First-principles data

formula	space group	case	theory	result	experimental value
Ag2InGaTe2Se2	C2	-	Boltzmann equation in r2SCAN	coherence fraction κC/(κP + κC) at 300 K from r2SCAN BTE calculations 13.85 %; max/min LTC anisotropy at 300 K (DFT-r2SCAN + BTE) 1.37; smallest principal value of the lattice thermal conductivity tensor at 300 K from the Boltzmann transport equation with r²SCAN 0.62 W/(m K); r2SCAN BTE mode-averaged phonon linewidth normalized by frequency at 300 K 6.05 %; κl,avg at T = 300 K (r²SCAN) 0.70 W/(m K)	-
Re₂N	P6₃/mmc	-	the Boltzmann equation for a metal (r2SCAN, scaled by Ziman's formula, with PBEsol's spin-orbit correction)	electrical resistivity due to phonon scattering at 77 K in the Ziman approximation, using r2SCAN with any correction for spin-orbit interaction 3.08 uOhm cm	-
Zr₃GeO	Cmcm	-	r²SCAN	ħω_p (r²SCAN) 3.01 eV; r2SCAN square-wire resistivity ρ (w = 8 nm, T = 300 K) 47.8 uOhm cm; Ziman resistivity ρe-ph at T = 77 K (r²SCAN) 4.98 uOhm cm; electron transport lifetime τtr at 300 K (Drude model, r2SCAN) 13.0 fs; temperature coefficient of resistivity (TCR) due to electron-phonon scattering at 300 K 0.388 % per K; ratio of the largest to the smallest principal resistivity calculated with r2SCAN 3.14	-
Mn3Ru	Fm-3m	-	r²SCAN	largest site-resolved magnetic moment 3.73 μB; magnetisation μ0M 0.88 T; magnitude of the spin polarisation P at the Fermi energy 13 %; energy of the lowest non-ferromagnetic order relative to the ferromagnetic state -324 meV per magnetic atom	-
Ag₃GeO₄	P-1	-	evGW0	calculated band-gap energy 1.2 eV	-
Hf3AlO	Cmcm	-	r²SCAN	K0 159 GPa	-
BaTe2	I4/mcm	-	r²SCAN	ρ_calc 5.49 g/cm3; E_compound − E_competing phases -12 meV per atom; cohesive energy per atom 3.62 eV/atom	-
Ga₂Si₂O₇	C2/c	temperature: 300, mass of: O, mass: 64.0	Boltzmann equation in r2SCAN, with O's mass set to 64	κl,avg (300 K, BTE, r2SCAN, mass of one element modified) 6.77 W/(m K); lattice thermal conductivity along the most conductive direction at 300 K (BTE, r2SCAN, atomic mass of one element changed) 8.07 W/(m K); lattice thermal conductivity along the least conductive direction at 300 K (BTE, r2SCAN, one element's atomic mass modified) 5.98 W/(m K); ratio of maximum to minimum directional lattice thermal conductivity at 300 K from the Boltzmann transport equation with r2SCAN and an altered atomic mass for one element 1.35; direction-averaged κL at 300 K without isotope scattering (r2SCAN phonon BTE, modified atomic mass for one element) 6.81 W/(m K); average frequency-normalised phonon broadening at 300 K from Boltzmann transport in r2SCAN with a modified mass for one element 1.11 %	-
HgAl₄As₄S	R3m	-	HSE06	HSE06 lattice thermal conductivity in the a direction at 300 K from the phonon BTE 12.75 W/(m K); lattice thermal conductivity along the b axis at 300 K from the Boltzmann transport equation with HSE06 12.75 W/(m K); HSE06 κph(300 K) along the crystallographic c axis from the Peierls–Boltzmann equation 2.25 W/(m K); HSE06 BTE mean free path Λ50 at 50% thermal conductivity accumulation at 300 K 38.0 nm; average lattice thermal conductivity without isotope scattering at 300 K from the Boltzmann transport equation using HSE06 9.27 W/(m K); 4-phonon scattering normalised by total scattering for heat-transporting modes at 300 K (phonon Boltzmann equation, HSE06 hybrid DFT) 17.0 %	-
Ti₈Rh₇Al₁₅	Imm2	-	r²SCAN	atomic volume 15 Å3/atom	-
Th₃PN₃	R-3	-	r²SCAN	atomic volume 21 Å3/atom	-
CdAlSbS	R3m	-	r2SCAN with independent particles and G0W0's gap, at long wavelengths	long-wavelength birefringence in the independent-particle approximation 0.022; n(0) (IPA) 2.65	-
chiolite-type Na₅Cr₃F₁₄	-	-	r2SCAN+U	atomic volume 12 Å3/atom	volume = 12.55 Å³/atom (293 K, diffraction)
MgZr3Pd12	P4/mmm	(114) surface	r²SCAN	surface energy 1.8 J/m²	-
Li₆WN₄	P4₂/nmc	-	BSE on r2SCAN	N K-edge linear dichroism 1.95 Mb; energy of the first N K-edge peak below the conduction band minimum (BSE) 1.6 eV	-
LiHg₂GaS₄	I-42m	-	r²SCAN	atomic volume 23 Å3/atom	-